Calculations on Ga3AlP4 in Pmm2, orthorhombic with GFN1-xTB (tight binding) yield an atomic volume of 22.2 Å^3/atom.
Calculations on ferroelectric orthorhombic zirconium oxide with LDA yield an atomic volume of 11.0 Å^3/atom. In experiments on ZrO2 (Pca21), the volume is 11.28 Å³/atom (diffraction).
Calculations on WSSe in Cm, monoclinic with PBE+D3(BJ) yield an atomic volume of 18.7 Å^3/atom.
With AM05, we obtain for SnSi3O8 in Pmmm, orthorhombic an atomic volume of 9.0 Å^3/atom.
Calculations on orthorhombic SrCuO2 with MACE-MPA-0 (machine-learned potential) yield an atomic volume of 14.7 Å^3/atom.
Calculations on PtSeTe in P3m1 with PBE+D3(BJ) yield an atomic volume of 21.7 Å^3/atom.
With PET-OMat-S (machine-learned potential), we obtain for AlBN2 in P-4m2 an atomic volume of 8.2 Å^3/atom.
Calculations on Cd4Zn4Se3Te5 in Pm, monoclinic with PBEsol yield an atomic volume of 28.7 Å^3/atom.
Calculations on CuAu-ordered Ga2AsP with PBE+D3(BJ) yield an atomic volume of 21.9 Å^3/atom.
Calculations on reidite (zirconium orthosilicate) with r2SCAN+rVV10 yield an atomic volume of 9.8 Å^3/atom. As measured, ZrSiO4 (I41/a) has a volume of 9.81 Å³/atom (diffraction).
With MACE-MPA-0 (machine-learned potential), we obtain for ZrFe6Si5Ge in P-6m2, hexagonal (remark: not the ground state) an atomic volume of 12.5 Å^3/atom.
Calculations on CdAl2SO3 in R-3m, rhombohedral with r2SCAN yield an atomic volume of 12.3 Å^3/atom.